DFT results

DD-RSH-CAM predicts that the neutral oxygen interstitial ($\mathrm{O_{i}}$) in ZnCd$_5$S$_2$Te$_4$ (P1, triclinic) (24-atom simulation cell) has a calculated widest gap near the Fermi level of 1.772 eV and a calculated gap between filled and empty levels of 1.772 eV.

DFT-PBEsol gives WTa (P$\bar{1}$, triclinic) a density of states within about 0.4 eV of the Fermi level of 0.701 states/eV per atom.

DFT-r2SCAN gives AlCuZn$_2$Ca$_2$ (Cmcm, orthorhombic) a formation energy of -0.28 eV/atom.

DFT-PBEsol predicts that a (11$\bar{2}$0)-oriented surface of InZnCsCl$_6$ (P312, trigonal) (9.7 Å thick) has an ionization energy of 7.38 eV.

DFT-PBEsol predicts that Ga$_2$CuSc$_2$ (P4/mbm, tetragonal) has a density of states within about 0.2 eV of the Fermi level of 0.654 states/eV per atom.

DFT-PBEsol gives the (11-20) surface of In5N3As2 (R-3m) (5.2 Å film) a calculated band gap of 0.00 eV.

DFT-PBEsol gives B1 CeSb a formation energy of -0.97 eV/atom. Measurements on CeSb (Fm-3m) find a formation enthalpy of -1.31 eV/atom (powder, 300 K, calorimetry).

DFT-HSE06 predicts that the (110) surface of Li2O (Fm-3m) (14.6 Å film) has a calculated band gap of 4.78 eV. In the lab, bulk Li2O (Fm-3m) shows a band gap of 8.0 eV (single crystal).